Computed values

compound, space group, system, functional, result, measured
sodium lithium niobium oxide (NaLiNb2O6), R3, -, GGA-PBE, unit-cell parameter a 5.401 angstrom; lattice constant c 14.02 angstrom, -
aluminum phosphide (AlP), I-4m2, "lead substitutional on aluminum, doped at 1 in 16, biaxially strained by -2% in the (001) plane", GGA-PBEsol, unit-cell parameter a 3.790 angstrom; lattice constant c 5.681 angstrom; average distance from the impurity site to the 4 nearest atoms 2.623 angstrom; volume change per atom 1.532 %, -
GeC7, P-43m, -, GGA-PBE, unit-cell parameter a 3.865 angstrom, -
NbSiC2, P3m1, -, GGA-PBE, unit-cell parameter a 3.218 angstrom; lattice constant c 11.01 angstrom, -
Ga2Al2AsP3, Fmm2, "germanium substitutional on aluminum, 1 in every 8 substituted", GGA-PBEsol, unit-cell parameter a 7.785 angstrom; b 7.847 angstrom; lattice constant c 10.96 angstrom; average distance from the impurity site to the 4 nearest atoms 2.413 angstrom; volume change per atom 0.152 %, -
HfTiS4, Pc, -, r²SCAN, unit-cell parameter a 6.000 angstrom; b 6.191 angstrom; lattice constant c 6.241 angstrom; mass density 5.149 g/cm^3; avg. NN distance rNN 2.457 angstrom; conventional unit cell angle β 99.36 °, -
magnesium cadmium zinc sulfide (MgCdZn2S4), P3m1, -, GGA-PBE, unit-cell parameter a 3.973 angstrom; lattice constant c 13.06 angstrom, -
TaSiC2, P3m1, -, GGA-PBE, unit-cell parameter a 3.222 angstrom; lattice constant c 11.02 angstrom, -
intermetallic ZrCuSn2, P4/nmm, -, GGA-PBEsol, unit-cell parameter a 4.134 angstrom; lattice constant c 9.148 angstrom; mass density 8.332 g/cm^3; avg. NN distance rNN 2.786 angstrom; shortest interatomic distance 2.611 angstrom, a = 4.135 Å
intermetallic TaWMo2, P2/m, "zirconium substitutional on tantalum, with 25% zirconium", GGA-PBEsol, unit-cell parameter a 2.771 angstrom; b 4.465 angstrom; lattice constant c 5.277 angstrom; average distance from the impurity site to the 8 nearest atoms 2.778 angstrom; volume change per atom 0.958 %, -
intermetallic TaNbAl6, P4/mmm, -, GGA-PBE, unit-cell parameter a 3.856 angstrom; lattice constant c 8.605 angstrom, -
WMoSe4, -, "P substituting for Se (next to 2 Mo and 1 W) in a sheet, 1 in 24", GGA-PBEsol, unit-cell parameter a 3.263 angstrom; b 5.654 angstrom; separation of the outermost nuclei along the surface normal 3.412 angstrom; average distance from the impurity site to the 3 nearest atoms 2.438 angstrom; relative change in area per atom -0.388 %, -
MnCoGe2, P6/mmm, "Ir substituting for Co, 1 in 9", GGA-PBEsol, unit-cell parameter a 4.991 angstrom; lattice constant c 7.836 angstrom; average distance from the impurity site to the 10 nearest atoms 2.546 angstrom; volume change per atom 1.614 %, -
CuBS2, I-42d, -, GGA-PBEsol, unit-cell parameter a 4.956 angstrom; lattice constant c 9.017 angstrom; mass density 4.153 g/cm^3; avg. NN distance rNN 2.017 angstrom; shortest interatomic distance 1.940 angstrom, "a = 5.044, c = 8.947 Å (powder X-ray diffraction)"
chalcopyrite MgSnP2, -, -, GGA-PBE, unit-cell parameter a 5.935 angstrom; lattice constant c 11.60 angstrom; mass density 3.332 g/cm^3; avg. NN distance rNN 2.547 angstrom; shortest interatomic distance 2.543 angstrom, -
intermetallic Hf2Au, I4/mmm, -, GGA-PBE, unit-cell parameter a 3.250 angstrom; lattice constant c 11.73 angstrom, "a = 3.231, c = 11.606 Å (C11b)"
intermetallic Fe4CoPdNi2, Amm2, -, GGA-PBEsol, unit-cell parameter a 4.136 angstrom; b 5.069 angstrom; lattice constant c 8.748 angstrom, -
3R-NbS2, -, -, r2SCAN+D3(BJ), unit-cell parameter a 3.330 angstrom; lattice constant c 18.15 angstrom; mass density 4.489 g/cm^3; avg. NN distance rNN 2.470 angstrom; mean layer spacing 6.049 angstrom, "a = 3.335, c = 17.86 Å (rhombohedral layered (3R type), ceramic, powder XRD), density 4.4 g/cm³ (rhombohedral, 298 K)"
indium gallium nitride (InGaN2), Pmc2_1, -, GGA-PBEsol, unit-cell parameter a 3.339 angstrom; b 5.844 angstrom; lattice constant c 5.450 angstrom; mass density 6.638 g/cm^3; avg. NN distance rNN 1.999 angstrom; mean interatomic distance between nitrogen and its 4 nearest neighbouring atoms 2.055 angstrom, -
CuBr2, C2/m, "Al substituting for Cu, under -0.8% of biaxial strain in the (001) plane, 8.33% Al", PBE+D3(BJ), unit-cell parameter a 7.102 angstrom; b 3.452 angstrom; lattice constant c 6.907 angstrom; average distance from the impurity site to the 4 nearest atoms 2.425 angstrom; volume change per atom 0.770 %, -
Sn2CSi5, Cm, -, GGA-PBEsol, unit-cell parameter a 7.667 angstrom; b 7.936 angstrom; lattice constant c 5.208 angstrom; mass density 4.090 g/cm^3; avg. NN distance rNN 2.171 angstrom; mean interatomic distance between carbon and its 4 nearest neighbouring atoms 2.040 angstrom, -
SnSiO4, C2, -, GGA-PBE, unit-cell parameter a 13.29 angstrom; b 5.080 angstrom; lattice constant c 9.242 angstrom; mass density 2.997 g/cm^3; avg. NN distance rNN 1.741 angstrom; conventional unit cell angle β 131.5 °, -
Au2SO4, Fddd, -, r2SCAN+D3(BJ), unit-cell parameter a 4.960 angstrom; b 11.44 angstrom; lattice constant c 15.85 angstrom; mass density 7.238 g/cm^3; avg. NN distance rNN 1.653 angstrom; mean layer spacing 3.962 angstrom, -
calcium palladium oxide (CaPd3O4), Pm-3n, "fluorine substitutional on oxygen, 1 in every 16 substituted", GGA-PBEsol, unit-cell parameter a 5.754 angstrom; average distance from the impurity site to the 3 nearest atoms 2.117 angstrom; volume change per atom 1.357 %, -
TiGeO4, Cmmm, -, r²SCAN, unit-cell parameter a 6.388 angstrom; b 6.425 angstrom; lattice constant c 2.902 angstrom, -
CaHgGeSe3, P-6, "In substituting for Ge, 1 in 6", r²SCAN, unit-cell parameter a 7.102 angstrom; lattice constant c 4.287 angstrom; average distance from the impurity site to the 3 nearest atoms 2.499 angstrom; volume change per atom -0.933 %, -
CuPt-ordered InGaAs2, R3m, "Si substituting for Ga, 1 in 7", r²SCAN, unit-cell parameter a 4.174 angstrom; lattice constant c 20.47 angstrom; average distance from the impurity site to the 4 nearest atoms 2.440 angstrom; volume change per atom 0.503 %, -
α-quartz SiO2, P3121, "Ga substituting for Si, 1 in 9", GGA-PBEsol, unit-cell parameter a 5.052 angstrom; lattice constant c 5.479 angstrom; average distance from the impurity site to the 4 nearest atoms 1.812 angstrom; volume change per atom 3.175 %, -
SbSeI, Pnma, -, PBE+D3(BJ), unit-cell parameter a 8.626 angstrom; b 4.110 angstrom; lattice constant c 10.39 angstrom, "a = 8.708, b = 4.131, c = 10.422 Å (on the paper's own axes)"
HfNiGeSi, P2_1/m, -, GGA-PBEsol, unit-cell parameter a 5.517 angstrom; b 3.673 angstrom; lattice constant c 6.402 angstrom; mass density 8.650 g/cm^3; avg. NN distance rNN 2.421 angstrom; conventional unit cell angle β 90.02 °, -
γ-MoC, -, "tungsten substitutional on molybdenum, 1 in every 18 substituted", GGA-PBEsol, unit-cell parameter a 2.893 angstrom; lattice constant c 2.808 angstrom; average distance from the impurity site to the 6 nearest atoms 2.181 angstrom; volume change per atom 0.087 %, -
intermetallic Ti2Al5, R-3m, -, GGA-PBEsol, unit-cell parameter a 2.878 angstrom; lattice constant c 48.05 angstrom, -